DFT results

We ran GGA-PBEsol on ordered In0.5Ga0.25Al0.25Sb (P-4m2) (remark: without LO-TO splitting) and found that its highest optical phonon frequency at Γ is 310 cm-1.

When a sheet of InOCl (+2.4% biaxial strain in its plane) is calculated with SevenNet-l3i5 (machine-learned potential) (remark: without LO-TO splitting), the highest optical phonon frequency at Γ is 517 cm-1.

When Rh2O3(III)-type In2O3 (applied [100]–[001] shear of +1.5%) is calculated with GGA-PBEsol (remark: without LO-TO splitting), the highest optical phonon frequency at Γ is 595 cm-1. Experimentally, unstrained In2O3 (cubic bixbyite, Ia-3) has a highest zone-centre phonon of 636.2 cm⁻¹ (single crystal, 10 K, Raman spectroscopy).

When NbMo5N6 (P-3m1) is calculated with PET-OMat-S (machine-learned potential) (remark: without LO-TO splitting), the highest optical phonon frequency at Γ is 555 cm-1.

We ran PET-MAD-S 1.6 (machine-learned potential) on ordered PbS0.2Se0.8 (Immm) (remark: without LO-TO splitting) and found that its highest optical phonon frequency at Γ is 183 cm-1.

We ran PET-OMat-S (machine-learned potential) on HfZr6VN8 (P2/m) (remark: without LO-TO splitting) and found that its highest optical phonon frequency at Γ is 570 cm-1.

We ran GGA-PBE on ZnGeN2 (P3m1) (remark: without LO-TO splitting) and found that its highest optical phonon frequency at Γ is 741 cm-1. In experiments on ZnGeN2 (Pna21), the highest zone-centre phonon is 785.9 cm⁻¹ (single crystal, polarized micro-Raman).

We ran PET-OMAD-S (machine-learned potential) on GaAs (uniaxial strain ε = -4.5% along [111]) (remark: without LO-TO splitting) and found that its highest optical phonon frequency at Γ is 272 cm-1. As measured, unstrained GaAs (F-43m) has a highest zone-centre phonon of 268.2 cm⁻¹ (far-infrared ellipsometry).

We ran PET-MAD-S 1.6 (machine-learned potential) on a sheet of WS2 (remark: without LO-TO splitting) and found that its highest optical phonon frequency at Γ is 411 cm-1.

We ran DFT-LDA on ordered SrTi0.5Hf0.5O3 (P4mm) (remark: without LO-TO splitting) and found that its highest optical phonon frequency at Γ is 851 cm-1.

When ordered Sn0.5Si0.5O2 (Cmmm) is calculated with GGA-PBE (remark: without LO-TO splitting), the highest optical phonon frequency at Γ is 802 cm-1.

We ran PET-OMAD-S (machine-learned potential) on MoWSe6 (P4mm) (remark: doubtful: it relaxed to a cell whose proportions differ from the given one's by over 8%; without LO-TO splitting) and found that its highest optical phonon frequency at Γ is 359 cm-1.

When ZrCd2 (I4/mmm) (biaxially strained by +3% in the (001) plane, cell otherwise fixed) is calculated with GGA-PBE (remark: without LO-TO splitting), the highest optical phonon frequency at Γ is 132 cm-1.

We ran CHGNet 0.3.0 (machine-learned potential) on Ta2O5 (Cmmm) (uniaxial strain ε = -2% along [010]) (remark: without LO-TO splitting) and found that its highest optical phonon frequency at Γ is 813 cm-1.

We ran GGA-PBEsol on CuO (P42/mmc) (on the lattice of AgO) (remark: without LO-TO splitting) and found that its highest optical phonon frequency at Γ is 343 cm-1. When unstrained CuO (monoclinic tenorite, C2/c) is measured, the highest zone-centre phonon is 633.5 cm⁻¹ (powder, in situ Raman).

When In2AlN3 (Imm2) is calculated with SevenNet-l3i5+D3(BJ) (machine-learned potential) (remark: without LO-TO splitting), the highest optical phonon frequency at Γ is 678 cm-1.